Crystal; Space group; System; Method; Remark; Result; measured
Ba4Ti3O10; Cmce, no. 64; uniaxially strained by -0.75% along [010]; rigid-ion Morse (force field); doubtful; average volume per atom 13.8 Å^3/atom; -
moly disulfide (MoS2); -; two-dimensional crystal; DFT-r2SCAN; -; electron affinity 4.39 eV; -
Y2PF3; Cmmm; at 2 GPa; HSE06@PBE; -; calculated lowest direct band-gap energy E_dir 1.917 eV; -
Ta2MoVC4; C2/m; +2% biaxial strain in the (001) plane; RPBE; -; electronic density of states near the Fermi level (within about 0.2 eV) 0.421 states/eV per atom; -
B2 MgAu; Pm-3m; +3% biaxial strain in the (111) plane, other dimensions held; DFT-PBE; -; "electronic density of states near the Fermi level (within about 0.2 eV) 0.298 states/eV per atom; mean Fermi speed 13.17 10⁵ m/s; strain energy per atom 17.87 meV per atom; average of the two in-plane principal stresses (tension taken as positive) 4.970 GPa"; -
Al4SbAs3; P-43m; -; DFT-PBEsol; without LO-TO splitting; highest Γ-point phonon frequency 380 cm⁻¹; -
Au2CuIn3Sn6; P3m1; -0.8% biaxial strain in the (0001) plane; BLYP; -; electronic density of states near the Fermi level (within about 0.4 eV) 0.444 states/eV per atom; -
orthorhombic tridymite (silicon(IV) oxide); C222_1, no. 20; -; DFT-PBE; -; "lattice parameter a 5.042 Å; b lattice parameter 8.898 Å; unit cell dimension c 8.397 Å; crystallographic density D_x 2.119 g/cm^3; ⟨d_NN⟩ 1.620 Å; minimum first-shell distance around O 1.616 Å"; a = 5.034, b = 8.755, c = 8.212 Å (diffraction, on the paper's own axes), density = 2.26 g/cm³ (α-tridymite, natural mineral)
Hg2SSe; Amm2, no. 38; -; DFT-PBE; doubtful: it includes the strain energy of another functional's geometry; heat of formation 0.08 eV/atom; -
Ge3SiO8; P2/m, no. 10; (100)-plane biaxial strain: +1%; DFT-r2SCAN; -; "lattice parameter a 4.309 Å; b lattice parameter 2.855 Å; unit cell dimension c 8.815 Å; crystallographic density D_x 5.726 g/cm^3; ⟨d_NN⟩ 1.843 Å; minimum first-shell distance around Si 1.788 Å"; -
TiW3; C2/m, no. 12; uniaxially strained by +2% along [010]; DFT-PBEsol; -; "electronic density of states near the Fermi level (within about 0.2 eV) 0.691 states/eV per atom; strain energy per atom 4.799 meV per atom; uniaxial stress (+ tensile, − compressive) 5.024 GPa"; -
TaNbN2; P-6, no. 174; -; PET-OMat-S (machine-learned potential); -; wavenumber of the lowest-lying optical phonon at the Brillouin zone centre (negative if imaginary) 157.7 cm⁻¹; -